alpha-sodium ferrite by GGA-PBEsol (remark: not the ground state; doubtful: the run may have ended in a false, metastable or unconverged electronic or spin state) → magnetic moment per atom 1.2 Bohr magnetons per atom [measured: saturation moment per atom = 1.25 μB (in a saturating field, pulsed-field magnetization to 25 T)]